DFT (r2SCAN) gives NaGaH3 in C2/m a theoretical band gap of 3.4 eV. DFT (r2SCAN) predicts that BaO7Ru2 in C2 has a volume of 13 Å³ per atom. DFT (PBE) predicts that B3Cu2S4 in P-3m1 has a density of 3.51 g/cm³, an energy above competing phases of 135 meV/atom and a cohesive energy of 4.41 eV/atom. DFT (r2SCAN) predicts that Fe12ZnN4 in Im-3 has a formation energy of 0.0 eV per atom. PET-MAD, by classical dynamics gives Ge2MgOs in Cmcm (temperature: 1200) a mean linear thermal expansion from 300 K to 1200 K in dynamics under a universal potential of 20.5 10⁻⁶/K. DFT (r2SCAN) gives F6HLu2Na in Cm a volume of 12 Å³ per atom. hybrid DFT (HSE06) predicts that GaIY in P-3m1 has a theoretical band gap of 0.0 eV. DFT (r2SCAN) gives BBrEu2N2 in R-3m a theoretical least direct gap of 0.23 eV. hybrid DFT (HSE06) gives full-Heusler Fe2NbAl in Fm-3m a theoretical band gap of 1.2 eV. DFT (r2SCAN) predicts that O2Sb2Se3Sr2 in C2/m has a volume of 24 Å³ per atom. Experimentally, O2Sb2Se3Sr2 (P21/c) has a volume of 24.05 Å³/atom (295 K, diffraction). DFT (r2SCAN) predicts that Cl4CuGa in P-42c has a volume of 25 Å³ per atom. In experiments on it, the volume is 24.90 Å³/atom (288 K, diffraction). DFT (PBE) gives cubic Laves phase Be2Cu a shear modulus of 128 GPa and a Young's modulus of 293 GPa. DFT (r2SCAN) gives Cd2Te3Tl2 in P4_12_12 a magnetic moment of 0.0 μB per atom. DFT (r2SCAN) predicts that L10 CdPt has a density of 15.01 g/cm³, an energy above competing phases of -56 meV/atom, a cohesive energy of 3.78 eV/atom and a states at Fermi level of 0.26 per eV per atom. DFT (r2SCAN) gives B4Ir3Mo2 in Cmmm (without spin polarization) a formation energy of -0.2 eV per atom. DFT (PBE) gives Au3IP2Sr2 in R-3m a formation energy of -0.8 eV per atom. DFT (PBE) gives B20 RhSi in P2_13 a formation energy of -0.8 eV per atom. Experimentally, it has a formation enthalpy of -0.63312 eV/atom. r²SCAN+U gives Cu2Fe3O5 in C2/m a largest atomic moment of 3.98 μB, a magnetisation of 0.00 T, a size of the spin polarisation at Fermi level of 0.0 % and a lead of parallel spins over the best other order of -38 meV per magnetic atom. DFT (r2SCAN) gives Mn3Rb2S4 in Fmmm a magnetic moment of 0.0 μB per atom. r²SCAN+rVV10 predicts that GeH4 in R3 has a magnetic moment of 0.0 μB per atom. hybrid DFT (HSE06) gives Heusler Ru2TiSn in Fm-3m a theoretical band gap of 0.7 eV. DFT (r2SCAN) gives HfIr2Sn2Sb in R3m a volume of 21 Å³ per atom. r²SCAN+rVV10 predicts that AlBaFeSe4 in P-1 has a magnetic moment of 0.0 μB per atom. DFT (r2SCAN) predicts that Cu3LiSSe in P2_1 has a volume of 18 Å³ per atom. DFT (r2SCAN) predicts that Pt7Rb2Yb2 in R-3m has a volume of 23 Å³ per atom. r²SCAN+U gives F6MnV in Imma a density of 2.55 g/cm³ and a states at Fermi level of 0.294 per eV per atom. DFT (PBE) gives LaRu2Ga3 in P6/mmm a theoretical band gap of 0.0 eV. DFT (r2SCAN) gives Sc2CrBe3 in R-3m a magnetic moment of 0.0 μB per atom. hybrid DFT (HSE06) gives KY2CuSe4 in Cmcm a magnetic moment of 0.0 μB per atom. DFT (r2SCAN) gives FGaO in P4_12_12 a volume of 11 Å³ per atom. r²SCAN+U+rVV10 fit to orders, Monte Carlo gives Cl6MnNiRb2 in P4/mmm (transition: Néel) a Néel temperature by the fit to orders of 232 K. DFT (PBE) predicts that Cs5GdO3S in P1 has a formation energy of -1.6 eV per atom.